Formula; Space group; Method; Remark; Isotropic aggregate V_S [km s⁻¹]; Debye temperature Θ_D from the average sound velocity [K]; experimental value
trigonal Hg3SeTe2; #156; DFT (PBE); doubtful: the k-mesh, or the interpolation on it, may be too coarse; 1.248; 128.0; -
monoclinic TiVO4; #15; SevenNet-0 (machine-learned potential); -; 3.504; 535.8; -
Mg2SnO4; Pbam; DFT (r2SCAN); -; 4.263; 631.6; Mg2SnO4 (spinel, Fd-3m): transverse speed of sound 3.91 km/s (polycrystal)
orthorhombic ZrO2; #29; DFT (PBEsol); -; 4.141; 614.0; ZrO2 (phase not stated): transverse speed of sound 3660 m/s (ceramic, sample density 5.70 g/cm3)
spinel Co3O4; -; DFT (PBEsol); -; 3.612; 579.5; Debye temperature 525 K (298 K, diffraction, neutron temperature factor)
hexagonal TiZrGe2; #187; DFT (PBEsol); -; 2.714; 349.0; -
orthorhombic LiAgCl2; #31; DFT (PBE); -; 1.356; 157.8; -
trigonal ScTiN2; #164; PET-OMat-S (machine-learned potential); -; 5.851; 879.5; -
orthorhombic In3Pb; #65; DFT (r2SCAN); -; 0.777; 87.08; -
monoclinic ScMo2Cr; #10; DFT (PBE); -; 2.715; 362.5; -
monoclinic Sc3InAlN5; #8; DFT (PBEsol); -; 5.133; 763.3; -
orthorhombic CaZn3O4; #38; MACE-MPA-0+D3(BJ) (machine-learned potential); -; 2.210; 313.9; -
orthorhombic Sc2AlN3; #44; DFT (PBEsol); -; 3.955; 564.2; -
CsKCl2; Cmcm; DFT (PBEsol); -; 1.357; 139.3; -
TaNb; Cmmm; DFT (r2SCAN); -; 2.005; 256.9; TaNb (alloy, Im-3m): Debye temperature 260 K (calorimetric, low-temperature specific heat)
hexagonal LiNbS2; #187; SevenNet-0 (machine-learned potential); -; 2.091; 278.1; -